First-principles data

formula	space group	case	measured	method	calculated VBM–CBM gap [eV]
CdGeSi2O7	C2	-	-	PBE0	5.39
Ti2RuBiO6	R3	-	-	PBEsol	0.00
theta-Al2O3	-	uniaxial [010] strain of +3%	unstrained Al2O3 (θ, C2/m): band gap = 7.4 eV	PBE0@PBE	6.83
wurtzite MgSe	P63mc	-	MgSe (zinc blende, F-43m): band gap = 4.05 eV (300 K)	GW (G0W0@PBE)	3.98
ordered SnSe0.5Te0.5	R-3m	-	-	LAK	0.00
ordered W0.25Mo0.75S2	P-6m2	biaxially strained by +1% in the (0001) plane	-	optB88-vdW	0.75
Na2BeSiO4	Pc	-	-	HSE06@PBE	6.35
In5BN6	P31m	-	-	PBE0@PBE	1.84
CdHfSi2O7	C2	-	-	PBE	3.63
Tl3SbS3	R3m	uniaxial [11-20] strain of +1.5%	unstrained Tl3SbS3 (R3m): band gap = 1.78 eV (optical spectroscopy)	HSE06@PBE	1.75
InNaF4	R-3m	-	-	HSE06@PBE	6.37
Sn2S3Se	Pmc21	+2.4% uniaxial strain along [010]	-	HSE06@PBE	1.24
Cu2SbBr	P3m1	-	-	PBE+D3(BJ)	0.00
TiSiC2	P63mc	-	-	HSE06	1.88
LiOH	R3m	-4.5% uniaxial strain along [0001]	-	HSE03	6.50
t-ZrO2	-	-	band gap = 5.8 eV (tetragonal)	GW (G0W0@PBE)	5.50
SnPbI6	R3	uniaxial [11-20] strain of -1.6%	-	PBEsol+D3	0.64
ZrNF	F-43m	-	-	PBEsol	3.19
Ga7P5As2	R3m	+1.5% biaxial strain in the (10-10) plane	-	HSE06	1.59
AlBAs2	P-6m2	-	-	PBE0	0.00
MoWSTe2Se	Pmn2_1	biaxially strained by +2.4% in the (010) plane	-	PBE+D3(BJ)	0.44
Ti3C2Ge	P63/mmc	+1.5% biaxial strain in the (0001) plane	unstrained Ti3C2Ge (MAX phase, P63/mmc): band gap = 0 eV (a metal, no gap)	r2SCAN	0.00
CdS	P63mc	+0.5% biaxial strain in the (10-10) plane	unstrained CdS (phase not stated): band gap = 2.42 eV (direct, bulk)	GLLB-SC	2.34
γ-SnF2	P41212	+4.5% uniaxial strain along [001], other dimensions held	-	PBEsol	3.14
W2MoSi6	C222	+0.8% biaxial strain in the (100) plane	-	r²SCANh	0.43
ordered AlP0.5As0.5	P3m1	-	-	PBE0	3.14
CoRuTaTi	Pmmm	-	-	PBEsol	0.00
anatase TiO2	-	biaxially strained by -1% in the (110) plane	unstrained TiO2 (anatase, I41/amd): band gap = 3.2 eV	LDA (VWN)	1.99
Ga3In2YSc3N9	P31m	uniaxial [1-100] strain of -2%	-	PBEsol	1.74
CuK2SbCl6	Fm-3m	keeping the K2CuSbBr6 lattice	-	HSE03	1.70
Sn4S2SeTe	Pm	-1% biaxial strain in the (100) plane	-	rev-vdW-DF2	0.36
WSTe	R3m	at 2 GPa	-	PBE0	1.45